Calculated properties

MgAl5 in P-6m2; HSE; volume 17 Å³/atom
Cd2SnGeBr8 in P-1; HSE; calculated band gap 3.0 eV
CaLaIrGa in Amm2; PET-MAD-S 1.6 (machine-learned potential) (remark: without LO-TO splitting); highest zone-center phonon 193 cm-1
Y3Hg2Ga in P4/mmm, on the lattice of Y3Au2Ga; PET-OMat-S (machine-learned potential) (remark: without LO-TO splitting); highest zone-center phonon 166 cm-1
La3AuS6 in P-1; HSE; calculated smallest direct gap 1.843 eV
IrNiGeSi in Pmn21; GGA-PBEsol; resistivity at 300 K 48 μΩ cm
W3Nb in Cmcm; GGA-PBEsol; elastic Debye temperature 374.1 K
RbAlGeBr6 in P312; MS0; formation energy -1.2 eV/atom
ScGaAl2N4 in Cmmm, +2% biaxial strain in the (100) plane; B3PW91; calculated band gap 3.8 eV
TaV2C2 in R-3m; MACE-MPA-0 (machine-learned potential); bulk modulus 254 GPa
VRhGe in F-43m; DFT-LDA; shear modulus (Hill average) 63.73 GPa; Young's modulus (Hill average) 172.7 GPa; elastic constant C11 258.6 GPa; elastic constant C12 167.9 GPa; elastic constant C44 80.05 GPa
ZnPb3S3Se in R3m; r²SCAN (remark: doubtful: the cell's symmetry or starting geometry may have kept it from a lower structure; without LO-TO splitting); highest zone-center phonon 250 cm-1
Nb5MoSn2 in P-4m2; r²SCAN (remark: doubtful); resistivity from phonons at 300 K (in the basal plane) 160.7 μΩ cm; resistivity from phonons at 300 K (along c) 247.4 μΩ cm; electron-phonon coupling constant λ 1.458; electrons' mean free path at 300 K 0.931 nm
L12 Pt3Ag in Pm-3m; HSE; volume 16 Å³/atom [observed: volume 14.83 Å³/atom (diffraction)]
TiAl4 in R-3m; optB88-vdW; density of states within about 0.2 eV of the Fermi level 0.562 states/eV per atom
InGa4Al3As8 in R3m; DFT-LDA (remark: doubtful: it includes the strain energy of another functional's geometry); formation energy -0.3 eV/atom
AlCoIrNi in Pmmm; SevenNet-0 (machine-learned potential) (remark: doubtful: it relaxed to a cell whose proportions differ from the given one's by over 8%); shear modulus (Hill average) 54.63 GPa; Young's modulus (Hill average) 147.6 GPa; Poisson's ratio (Hill average) 0.351; longitudinal speed of sound in a polycrystal 4.606 km/s; transverse speed of sound in a polycrystal 2.207 km/s; elastic Debye temperature 318.6 K
CdHgTeSe in Cm, on the lattice of MgHgTeSe; B1WC; calculated band gap 0.6 eV
MgTl2SiSe4 in I-42m; GGA-PBEsol; volume 26 Å³/atom
CaSe3 in Cmcm; HSE12s; calculated band gap 0.7 eV
ZrHf3CN3 in Amm2; GGA-PBEsol; elastic Debye temperature 557.1 K
MgCd2Zn2Se5 in Imm2; r²SCAN; transverse speed of sound in a polycrystal 2.003 km/s; elastic Debye temperature 226.7 K
1T-manganese diselenide; rVV10; lowest optical phonon at the zone centre (negative if imaginary) 135.4 cm⁻¹
Be2Zn3Se3TeS in Cm; r²SCAN; hole mass (harmonic mean over directions) 0.346 m_e